Simulation summary

Compound & Space group & Case & Method & Remark & Result & experiment \\
\hline
GeO4Zn2 & Cmmm & - & DFT (r2SCAN) & without LO-TO splitting & highest zone-center phonon frequency 740 cm⁻¹ & GeO4Zn2 (R-3): highest zone-centre phonon 802 cm⁻¹ (micro-Raman) \\
COY2 & R-3m & - & DFT (r2SCAN) & - & volume 15.3 Å³ per atom & - \\
Cd3SSe2 & P3m1 & - & r2SCAN+D3(BJ)-ATM & - & volume 27.3 Å³ per atom & - \\
ordered Sr0.5Ca0.5Ag & P4/mmm & - & DFT (r2SCAN) & doubtful: the k-mesh, or the interpolation on it, may be too coarse & mean Fermi velocity 5.309 10⁵ m/s & - \\
ordered ZnS0.5Te0.5 & P3m1 & +3% axial strain in the [0001] direction & PET-OMat-S (machine-learned potential) & - & volume 25.3 Å³ per atom & - \\
Na2HOCl & P21/m & - & r2SCAN+D4 & - & highest zone-centre vibration of the computed cell 3778 cm⁻¹ & - \\
MgAgAs-type GePtTi & - & under biaxial strain of +3% in the (110) plane & hybrid DFT (HSE06) & - & calculated band gap 1.31 eV & - \\
ordered Si0.5Ge0.25Sn0.25 & Pmm2 & - & SCAN & - & density of states within about 0.2 eV of the Fermi level 0.068 states/eV per atom & - \\
In4S5Te & C2/m & - & DFT (r2SCAN) & - & mean distance from the In site to its 6 nearest neighbours 2.736 Å & - \\
Al2F6MoNa & Fm-3m & cell parameters taken from NaMoTl2F6 & hybrid DFT (HSE06) & - & largest spin moment on one atom 1.988 μB & - \\
AgBr8CuGa2 & C2 & under 1.5 GPa & DFT (PBEsol) & without LO-TO splitting & highest zone-center phonon frequency 276 cm⁻¹ & - \\
AsB2BaBiO7 & R3 & - & hybrid DFT (HSE06) & doubtful: it includes the strain energy of another functional's geometry & energy of mixing from BaAs2B2O7 and BaBi2B2O7 in the R32 structure -3.861 meV/atom & - \\